Simulation summary

formula; symmetry; system; functional; result; measured
LiBe2CrO4; R3m; -; r²SCAN+U; ΔEf -2.68 eV atom⁻¹; -
MnFeO2; P-4m2; -; r²SCAN+U; magnetic moment 0.25 Bohr magnetons per atom; -
Y4Pd3; I-43d; -; DFT-PBEsol; "ρ_calc 6.90 g/cm3; DOS at EF 0.53 per eV per atom"; -
NiAl3; Pnma; -; DFT-PBE; "ρ_calc 3.94 g/cm3; E_compound − E_competing phases -24 meV/atom; cohesive energy 4.17 eV atom⁻¹; DOS at EF 0.29 per eV per atom"; density 3.957 g/cm³ (X-ray)
CaPdSn; P-62m; -; DFT-PBE; volume 22.9 Å^3/atom; -
NaLaMnH7; P-421m; -; DFT-PBEsol; magnetic moment 0.00 Bohr magnetons per atom; -
LiAlS2; I-42d; -; DFT-r2SCAN; "ρ_calc 2.06 g/cm3; E_compound − E_competing phases -88 meV/atom; cohesive energy 4.24 eV atom⁻¹"; -
BaPbCu2S4; Ama2; -; DFT-r2SCAN; magnetic moment 0.00 Bohr magnetons per atom; -
Rb2NiVF6; Fm-3m; -; DFT-r2SCAN; "ρ_calc 4.69 g/cm3; cohesive energy 4.46 eV atom⁻¹"; -
SrRhSi; P4/nmm; no spin; DFT-r2SCAN; volume 24.8 Å^3/atom; -
HfS2; P-3m1; -; DFT-r2SCAN; "ρ_calc 5.70 g/cm3; E_compound − E_competing phases -96 meV/atom; cohesive energy 5.89 eV atom⁻¹"; density 6.03 g/cm³ (hexagonal, theoretical density)
Tl3ZrF7; Fmm2; -; PBE0; computed band gap 5.65 eV; -
Sc2V3Ru; R-3m; -; DFT-PBEsol; magnetic moment 0.00 Bohr magnetons per atom; -
TlMo3Se3; P63/m; -; derived from a Pourbaix diagram (r²SCAN+rVV10, with tabulated energies of ions and oxides); max. ΔG_pbx per Mo atom (pH 0, −0.2 to 0.2 V) 0.88 eV; -
Ta5WSe3; Pmmn; -; DFT-r2SCAN; "ρ_calc 12.64 g/cm3; E_compound − E_competing phases 70 meV/atom; cohesive energy 6.62 eV atom⁻¹; DOS at EF 0.75 per eV per atom"; -
MnFeIn2O6; Pc; -; r²SCAN+U; ΔEf -1.85 eV atom⁻¹; -
PdBrCl; C2; -; r²SCAN+rVV10; ΔEf -0.53 eV atom⁻¹; -
Ca2Ni3Mn2O12; P-1; -; r²SCAN+U; ΔEf -1.67 eV atom⁻¹; -
Sr2LaOsO6; Pc; -; DFT-r2SCAN; "largest site-resolved magnetic moment 1.39 μB; saturation magnetisation μ_0M_s 0.00 T; magnetic energy difference ΔE = E_other − EFM (lowest-energy other order) -14.5 meV per magnetic atom"; -
Li4AgCl5; P21; -; DFT-r2SCAN; volume 21.5 Å^3/atom; -
NaAu2; Fd-3m; -; DFT-r2SCAN; ΔEf -0.39 eV atom⁻¹; -
Mg(BrO3)2; P21; -; DFT-HSE06; computed direct gap Eg^dir 6.02 eV; -
VReIr; Pnma; -; DFT-r2SCAN; "ρ_calc 16.83 g/cm3; E_compound − E_competing phases 134 meV/atom; cohesive energy 6.77 eV atom⁻¹; DOS at EF 0.60 per eV per atom"; -
kiddcreekite Cu6SnWS8; -; -; DFT-r2SCAN; volume 19.7 Å^3/atom; -